Simulation summary

OFR2 run on orthorhombic ErSi (space group Cmcm) finished: a = 4.194 angstrom, lattice constant b = 10.355 angstrom, c = 3.782 angstrom [lab value: a = 4.19, b = 10.35, c = 3.78 Å (diffraction, on the paper's own axes)]
PBE0 run on cubic HoPt₃ (space group Pm3̄m) finished: a = 4.070 angstrom [lab value: a = 4.058 Å (ordered Cu3Au type)]
DFT (PBEsol) run on farringtonite Mg₃(PO₄)₂ finished: a = 5.094 angstrom, lattice constant b = 8.252 angstrom, c = 8.873 angstrom, lattice parameter β = 120.85 deg [lab value: a = 7.604, b = 8.239, c = 5.079 Å (farringtonite, Mg3(PO4)2-I, 298 K, P21/n setting, powder XRD, on the paper's own axes)]
DFT (PBE) run on triclinic La₄Cu₆MnS₁₀ (space group P1̄) finished: a = 6.625 angstrom, lattice constant b = 7.312 angstrom, c = 8.845 angstrom, angle between the b and c axes = 83.41 deg, lattice parameter β = 74.33 deg, unit cell angle ∠(a, b) = 89.71 deg
MS2 run on monoclinic CsBi₄Te₆ (space group C2/m) finished: a = 51.671 angstrom, lattice constant b = 4.380 angstrom, c = 14.489 angstrom, lattice parameter β = 101.09 deg [lab value: a = 51.92, b = 4.402, c = 14.512 Å (single crystal, 293 K, single-crystal X-ray diffraction, on the paper's own axes)]
optB86b-vdW run on antifluorite Li₂O finished: a = 4.604 angstrom [lab value: a = 4.619 Å (antifluorite)]
PBE+D3 run on orthorhombic ErFeO₃ (space group Pnma) finished: a = 5.609 angstrom, lattice constant b = 7.551 angstrom, c = 5.206 angstrom [lab value: a = 5.582, b = 7.591, c = 5.263 Å (diffraction, on the paper's own axes)]
r2SCANh run on monoclinic KLuW₂O₈ (space group C2/c) finished: a = 10.608 angstrom, lattice constant b = 10.232 angstrom, c = 7.475 angstrom, lattice parameter β = 130.85 deg [lab value: a = 10.576, b = 10.214, c = 7.487 Å (single crystal, single-crystal X-ray diffraction, on the paper's own axes)]